First-principles data

According to r²SCAN, Fe₃Ir₄Si (P3̄m1) has an average volume per atom of 13.3 Å³ per atom.
At the r²SCAN+rVV10 level, Ba₂BiNbO₆ (R3̄) shows an average volume per atom of 15.6 Å³ per atom.
According to r²SCAN+rVV10, Li4MnO4F (I-4) has an average volume per atom of 10.1 Å³ per atom.
According to r²SCAN, PtRh₂O₄ (R3̄m) has an average volume per atom of 11.8 Å³ per atom.
According to r²SCAN, NaMg₂GaS₄ (I4̄2m) has an average volume per atom of 22.8 Å³ per atom.
In experiments on Li2CO3 (C2/c), the volume is 9.74 Å³/atom (diffraction). According to r²SCAN0, Li₂CO₃ (lithium carbonate) (Cmc2₁) has an average volume per atom of 9.2 Å³ per atom.
At the r²SCAN level, NaAu₃Se₂ (P3̄m1) shows an average volume per atom of 26.8 Å³ per atom.
According to r²SCAN+rVV10, TeI2 (Pnma) has an average volume per atom of 42.1 Å³ per atom.
At the r²SCAN level, CaFeP₂ (Cccm) shows an average volume per atom of 18.2 Å³ per atom.
According to GGA-PBE, Nb3NiB3 (Cmcm) has an average volume per atom of 11.3 Å³ per atom.
According to r²SCAN, Y₄Fe₃C₃ (Pm3̄n) has an average volume per atom of 18.9 Å³ per atom.
At the r²SCAN level, SrAu₄Ga₄ (I422) shows an average volume per atom of 21.2 Å³ per atom.
According to r²SCAN, YNi2Sn2 (P4/nmm) has an average volume per atom of 19.1 Å³ per atom.
As measured, LiI (Fm-3m) has a volume of 27.00 Å³/atom (diffraction). According to GGA-PBE, LiI (lithium iodide) (I4̄3m) has an average volume per atom of 41.7 Å³ per atom.
Experimentally, PrFeO3 (Pnma) has a volume of 11.90 Å³/atom (diffraction). According to HSE, PrFeO₃ (Pnma) has an average volume per atom of 12.0 Å³ per atom.
According to r²SCAN+rVV10, NaAuS (Cmcm) has an average volume per atom of 22.3 Å³ per atom.